{"formula": "CdHg4Te5", "sg": "I-4", "xc": "r²SCAN", "unit-cell edge length a [Å]": 10.39, "unit-cell parameter c [Å]": 6.570, "crystallographic density D_x [g/cm³]": 7.271, "average distance from each atom to its closest neighbor [Å]": 2.843}
{"formula": "PtPd3Ge2Si2", "sg": "Amm2", "xc": "r²SCAN", "cell volume per atom [Å³/atom]": 15.1}
{"formula": "wurtzite MgSe", "case": "+1.2% biaxial strain in the (11-20) plane", "xc": "r2SCAN-L", "strain energy per atom [meV/atom]": 1.605, "direction-averaged in-plane stress σ_ip (positive for tension) [GPa]": 0.937}
{"formula": "MgCd2HgO4", "sg": "R3m", "xc": "HSE", "CBM effective mass [m_0]": 0.17}
{"formula": "Ag3Al2GaSe6", "sg": "P31m", "xc": "GGA-PBEsol", "CBM effective mass [m_0]": 0.07}
{"formula": "MgCd2Zn2O5", "sg": "R3m", "xc": "optPBE-vdW", "CBM effective mass [m_0]": 0.11}
{"formula": "SrPb2SnTe4", "sg": "P2/m", "xc": "GGA-PBEsol", "lowest zone-center optical phonon frequency (negative if imaginary) [1/cm]": 20.02}
{"formula": "Sr2AlNbO6", "sg": "Fm-3m", "case": "-1% biaxial strain in the (001) plane", "xc": "HSE", "cell volume per atom [Å³/atom]": 11.6}
{"formula": "W7Ir", "sg": "C2/m", "xc": "HSE", "electronic density of states near the Fermi level (within about 0.2 eV) [states/eV per atom]": 0.546}
{"formula": "Hf4Al2CN", "sg": "P-3m1", "xc": "r2SCAN+rVV10", "electronic density of states near the Fermi level (within about 0.2 eV) [states/eV per atom]": 0.348}
{"formula": "Nb2Ti2CN3", "sg": "P2/m", "xc": "GGA-PBEsol", "electronic density of states near the Fermi level (within about 0.2 eV) [states/eV per atom]": 0.450, "Voigt–Reuss–Hill shear modulus [GPa]": 158.3, "Hill Young's modulus E_H [GPa]": 405.6, "ν_H": 0.281, "longitudinal sound speed in the polycrystalline material [km/s]": 8.657, "v_t (polycrystal) [km/s]": 4.779}
{"formula": "SrInGeH", "sg": "P3m1", "xc": "r²SCAN", "lowest zone-center optical phonon frequency (negative if imaginary) [1/cm]": 98.93}
{"formula": "diamond-cubic Ge", "case": "at 1 GPa", "xc": "MS1", "cell volume per atom [Å³/atom]": 22.6, "lab value": "Ge (Fd-3m) at ambient pressure: volume = 22.63 Å³/atom (diffraction)"}
{"formula": "MoPd3", "sg": "Pmm2", "xc": "PET-OMAD-S (machine-learned potential)", "lowest zone-center optical phonon frequency (negative if imaginary) [1/cm]": 79.54}
{"formula": "Al3Zn5P4", "sg": "Cm", "xc": "GGA-PBEsol", "crystallographic density D_x [g/cm³]": 4.620, "average distance from each atom to its closest neighbor [Å]": 2.500, "unit-cell edge length a [Å]": 22.25, "b-axis lattice constant [Å]": 3.202, "unit-cell parameter c [Å]": 5.538, "lattice angle β of the conventional cell [deg]": 104.4}
{"formula": "YScSb2O8", "sg": "I-4m2", "xc": "MACE-MPA-0 (machine-learned potential)", "elastic stiffness constant C44 [GPa]": 46.97, "largest normal-mode wavenumber at the simulation cell's Brillouin-zone center [1/cm]": 809.9, "ν_H": 0.331, "longitudinal sound speed in the polycrystalline material [km/s]": 6.274, "v_t (polycrystal) [km/s]": 3.152, "Debye temperature derived from elastic moduli [K]": 433.9}
{"formula": "Mg3Sc4Rh", "sg": "P4/mmm", "xc": "BEEF-vdW", "remark": "doubtful", "maximum local spin moment [μB]": 0.000}
{"formula": "Ta2PdSi2", "sg": "Immm", "xc": "HISS", "calculated band gap E_g [eV]": 0.00}
{"formula": "CdSnO3", "sg": "Cmcm", "xc": "WC", "calculated band gap E_g [eV]": 0.69, "lab value": "CdSnO3 (Pnma): optical gap = 3.0 eV (at an unstated temperature)"}
{"formula": "Mo2Pt2Se7Te", "sg": "P3m1", "case": "on the lattice of Zr2Pt2Se7Te", "xc": "rVV10", "remark": "doubtful: two programs disagree under rVV10", "electronic density of states near the Fermi level (within about 0.4 eV) [states/eV per atom]": 0.500, "spin polarization P close to the Fermi level [%]": 54.43, "maximum local spin moment [μB]": 1.893}
{"formula": "Pb2SiC", "sg": "P3m1", "xc": "vdW-DF-cx", "remark": "doubtful: it includes the strain energy of another functional's geometry", "formation energy [eV atom⁻¹]": 0.63}
{"formula": "Cd2Hg4STe5", "sg": "P3m1", "case": "+1% uniaxial strain along [1-100]", "xc": "SOGGA", "strain energy per atom [meV/atom]": 0.267, "σ_uniaxial (tensile > 0) [GPa]": 0.327}
{"formula": "HfAgGa2", "sg": "P4/mmm", "case": "on the lattice of NbAgGa2", "xc": "r²SCAN", "ρλ along the c-axis [10⁻¹⁶ Ω m²]": 9.343}
{"formula": "InGa3Sb4", "sg": "P3m1", "xc": "r²SCAN", "formation energy [eV atom⁻¹]": -0.20}
{"formula": "ZrTi5C6", "sg": "P-3m1", "xc": "HSE", "remark": "doubtful: it includes the strain energy of another functional's geometry", "formation energy [eV atom⁻¹]": -0.98}
{"formula": "LaSc3O6", "sg": "R3", "xc": "HLE16", "average electronic part of the relative permittivity": 4.971, "n_∞ (orientational average)": 2.229, "optical birefringence (extraordinary minus ordinary)": -0.115}
{"formula": "NiAs-type AlP", "sg": "P63/mmc", "xc": "OFR2", "cell volume per atom [Å³/atom]": 16.0}
{"formula": "Hf2Mo2C3", "sg": "I4/mmm", "xc": "AM05", "electronic density of states near the Fermi level (within about 0.2 eV) [states/eV per atom]": 0.498}
{"formula": "AgPS", "sg": "Pnma", "xc": "HISS", "calculated E_g (direct) [eV]": 1.398}
{"formula": "CuRhO2", "sg": "C2/m", "xc": "LDA", "cell volume per atom [Å³/atom]": 11.2, "lab value": "CuRhO2 (R-3m): volume = 11.71 Å³/atom (diffraction)"}
{"formula": "SrAl2Y", "sg": "Fm-3m", "xc": "GGA-PBEsol", "lowest zone-center optical phonon frequency (negative if imaginary) [1/cm]": 141.5, "electron MFP at 300 K [nm]": 4.605}
{"formula": "CdHg2STe2", "sg": "P3m1", "xc": "PET-OMat-S (machine-learned potential)", "elastic stiffness constant C44 [GPa]": 12.31, "ν_H": 0.337, "longitudinal sound speed in the polycrystalline material [km/s]": 2.897, "v_t (polycrystal) [km/s]": 1.436, "Debye temperature derived from elastic moduli [K]": 149.3}